Simulation summary

Formula & Space group & Case & observed & Method & Remark & Result \\
\hline
Sc3Ni6Si2 & Im-3m, No. 229 & - & - & r2SCAN & - & mean E_vac for a set of vacancies 1.94 eV \\
Ba2CaB2N4(011) surface & P21/c, No. 14 & - & - & r2SCAN+rVV10 & may be polar & surface energy σ 0.99 J m⁻² \\
CsBaSr2Ge4 & Pmmn, No. 59 & - & - & r2SCAN & - & net magnetic moment μ 0.00 μ_B/atom \\
spinel ZnGa2O4 & Fd-3m & (100) surface & - & band alignment in G0W0 (on r2SCAN's bands) & - & G₀W₀ ionisation potential (IP) 8.28 eV; EA (G0W0, most stable surface) 3.22 eV \\
RbF & P63/mmc & no spin & RbF (Fm-3m): volume 22.43 Å³/atom (diffraction) & r2SCAN & - & average volume per atom 22.2 Å3/atom \\
Al2WO6 & P-31m, No. 162 & - & - & HSE06 & - & calculated energy band gap 3.80 eV \\
Ca3CoO4 & I-43m, No. 217 & - & - & r2SCAN & the magnetic order is undecided & largest local moment 2.59 μ_B; spontaneous magnetization 0.35 T; ferromagnetic stabilization energy relative to the lowest competing magnetic order 0.0 meV per magnetic atom \\
AgAu2TaSe4 & P-42m & - & - & HSE06 & - & calculated energy band gap 1.52 eV \\
InNHF & P21, No. 4 & - & - & HSE06+D3 & - & average volume per atom 11.0 Å3/atom \\
CuHgZnAlTe4(100) surface & I-4, No. 82 & - & - & r2SCAN+rVV10 & - & surface energy σ 0.57 J m⁻² \\
HgIn2Te2(001) surface & P21/m, No. 11 & - & - & r2SCAN+rVV10 & - & surface energy σ 0.37 J m⁻² \\
Fe2Pd7 & P-31m & (2-1-11) surface & - & r2SCAN & - & surface energy σ 1.51 J m⁻² \\
SrBiCuO2S & P4/nmm, No. 129 & - & - & optB86b-vdW & - & net magnetic moment μ 0.00 μ_B/atom \\
ScHf2S6 & P-3m1, No. 164 & - & - & r2SCAN+rVV10 & - & bulk modulus B_0 38 GPa \\
TiAl2Ge(116) surface & I4/mmm, No. 139 & - & - & r2SCAN & - & surface energy σ 0.96 J m⁻² \\
La3Co4Si2B2Br & I-4m2 & no spin & - & r2SCAN & - & ρ_calc 6.23 g/cm³; atomization energy per atom 5.14 eV per atom; D(E_F) 0.55 per eV per atom \\